| crystal | symmetry | system | theory | remark | result | expt. |
|---|---|---|---|---|---|---|
| ScCuAl2 | #123 | - | r2SCAN meta-GGA | - | cell parameter a 3.997 angstrom; c lattice constant 4.038 angstrom; mass density 4.181 g/cm3; mean distance to the closest neighbouring atom 2.827 angstrom | - |
| Ru2Co3 | #12 | - | GGA-PBEsol | - | cell parameter a 4.477 angstrom; b 2.578 angstrom; c lattice constant 10.33 angstrom; mass density 10.66 g/cm3; mean distance to the closest neighbouring atom 2.491 angstrom; mean Co–neighbor distance (12 nearest neighbors) 2.532 angstrom | - |
| gamma-nitrogen | - | - | HSE06+D3 | doubtful: two programs disagree under rVV10 | cell parameter a 3.981 angstrom; shortest N–X distance (X in the first shell) 1.102 angstrom; maximum first-shell N–neighbour separation r_max 1.102 angstrom | - |
| TiNb5 | C2/m | - | r2SCAN meta-GGA | - | cell parameter a 9.867 angstrom; b 4.627 angstrom; c lattice constant 5.789 angstrom; mass density 7.942 g/cm3; mean distance to the closest neighbouring atom 2.808 angstrom; conventional unit cell angle β 125.8 ° | - |
| Au2BrI | #113 | - | r²SCAN+D3(BJ) | - | cell parameter a 4.244 angstrom; c lattice constant 13.26 angstrom; mass density 8.356 g/cm3; mean distance to the closest neighbouring atom 2.519 angstrom; shortest I–X distance (X in the first shell) 2.612 angstrom; maximum first-shell I–neighbour separation r_max 2.612 angstrom | - |
| CuZnAs | P63mc | +2.4% biaxial strain in the (11-20) plane | r2SCAN meta-GGA | - | cell parameter a 4.200 angstrom; c lattice constant 7.324 angstrom; mass density 6.188 g/cm3; mean distance to the closest neighbouring atom 2.431 angstrom; shortest As–X distance (X in the first shell) 2.417 angstrom; maximum first-shell As–neighbour separation r_max 2.791 angstrom | - |
| SrO4Cl2 | #68 | - | HSE06+D3 | - | cell parameter a 5.954 angstrom; b 13.07 angstrom; c lattice constant 5.920 angstrom; mass density 3.207 g/cm3; mean distance to the closest neighbouring atom 1.702 angstrom | a = 5.98, b = 12.752, c = 5.979 Å (293 K, diffraction, on the paper's own axes); SrO4Cl2 (phase not stated): density = 3.23 g/cm³ (298 K) |
| CaScTiPt2 | #119 | - | r2SCAN meta-GGA | - | cell parameter a 4.406 angstrom; c lattice constant 10.92 angstrom; mass density 8.194 g/cm3; mean distance to the closest neighbouring atom 2.772 angstrom | - |